Computed values

MgZnHg6SeSTe6 (R3m) (+0.75% biaxial strain in the (0001) plane) was studied in PBEsol, where its average volume per atom equals 31.8 Å3/atom.
PtSSe (No. 2) was studied in PBE+D3(BJ), where its average volume per atom equals 18.8 Å3/atom.
ω-Ti was studied in PBEsol, where its average volume per atom equals 16.5 Å3/atom. In the lab, Ti (P63/mmc) shows a volume of 17.66 Å³/atom (diffraction).
Within SevenNet-l3i5 (machine-learned potential), SrAl2B2O7 (No. 155) is found to have an average volume per atom of 14.3 Å3/atom. In the lab, it shows a volume of 13.84 Å³/atom (diffraction).
Within r²SCAN, W3Mo5 (No. 5) (+2.4% biaxial strain in the (001) plane) is found to have an average volume per atom of 16.2 Å3/atom.
Si3Sn (No. 8) was studied in r²SCAN, where its average volume per atom equals 20.0 Å3/atom.
Within PBE, B2 NiAl (No. 221) is found to have an average volume per atom of 12.1 Å3/atom. Experimentally, it has a volume of 11.96 Å³/atom (diffraction).
Within TPSS, MgSO4 (No. 82) is found to have an average volume per atom of 18.0 Å3/atom. In the lab, MgSO4 (Pnma) shows a volume of 11.35 Å³/atom (293 K, diffraction).
Janus SnSSe (P3m1 order with 50% unlike pairs) was studied in PET-OMat-S+D3(BJ) (machine-learned potential), where its average volume per atom equals 24.2 Å3/atom.
GaVC2 (No. 186) was studied in PBE, where its average volume per atom equals 12.2 Å3/atom.
CrNiSb (No. 189) (-0.5% biaxial strain in the (0001) plane) was studied in PET-OMat-S (machine-learned potential), where its average volume per atom equals 16.2 Å3/atom.
Pb2ScTaO6 (No. 25) was studied in LDA, where its average volume per atom equals 13.1 Å3/atom.
Within TPSS, fluorite-type NiSi2 is found to have an average volume per atom of 13.1 Å3/atom. Measurements on it find a volume of 13.17 Å³/atom (diffraction).
ZnIn2SnO6 (No. 187) was studied in PBE, where its average volume per atom equals 13.2 Å3/atom.
LuNbO4 (No. 115) was studied in PBEsol, where its average volume per atom equals 11.0 Å3/atom.
Within PBEsol, InCuH2O2 (No. 5) is found to have an average volume per atom of 11.4 Å3/atom.
scheelite SrWO4 (I41/a) (at 7.5 GPa) was studied in PBEsol, where its average volume per atom equals 13.2 Å3/atom.
Within PBEsol, MnCoGe (No. 194) is found to have an average volume per atom of 11.7 Å3/atom.
full-Heusler TiNi2In (+1.5% biaxial strain in the (001) plane) was studied in LDA, where its average volume per atom equals 13.5 Å3/atom.
rock-salt GaN was studied in PBEsol, where its average volume per atom equals 9.4 Å3/atom. Measurements on GaN (P63mc) find a volume of 11.52 Å³/atom (diffraction).
Y3ReO8 (No. 63) was studied in PBEsol, where its average volume per atom equals 12.1 Å3/atom. As measured, Y3ReO8 (P21/c) has a volume of 12.09 Å³/atom (diffraction).
Within PBEsol, cubic pyrochlore Ca2Ta2O7 (+1.5% biaxial strain in the (111) plane) is found to have an average volume per atom of 13.2 Å3/atom. Experiment gives unstrained Ca2Ta2O7 (Fd-3m) a volume of 12.67 Å³/atom (diffraction).
Within PBEsol, TiAl5 (No. 164) is found to have an average volume per atom of 16.2 Å3/atom.
In2GaAs3 (No. 156) was studied in PBEsol, where its average volume per atom equals 26.4 Å3/atom.
Within PET-MAD-S 1.6 (machine-learned potential), Pb3Ga5 (No. 21) is found to have an average volume per atom of 24.0 Å3/atom.
ZrGeO4 (Cmmm) was studied in rigid-ion Morse (force field), where its average volume per atom equals 11.1 Å3/atom. In the lab, ZrGeO4 (I41/a) shows a volume of 10.41 Å³/atom (diffraction).
Within PET-OMat-S (machine-learned potential), LaZn2GaAs (No. 129) is found to have an average volume per atom of 20.6 Å3/atom.
Within PBE, YSc2GaN4 (No. 166) (R-3m order with 40% unlike pairs) is found to have an average volume per atom of 11.9 Å3/atom.
SnSiO4 (No. 20) was studied in PBE, where its average volume per atom equals 17.4 Å3/atom.
Within MACE-MPA-0 (machine-learned potential), CaF2-type CoSi2 (-0.8% biaxial strain in the (001) plane) is found to have an average volume per atom of 12.9 Å3/atom. In experiments on unstrained CoSi2 (Fm-3m), the volume is 12.87 Å³/atom (diffraction).
Within MACE-MPA-0 (machine-learned potential), B3NPAs (No. 8) (at 2.5 GPa) is found to have an average volume per atom of 10.5 Å3/atom.
NbMo3Se8 (No. 25) (-1.5% uniaxial strain along [001]) was studied in GFN1-xTB (tight binding) (remark: doubtful: it relaxed to a cell whose proportions differ from the given one's by over 8%), where its average volume per atom equals 19.0 Å3/atom.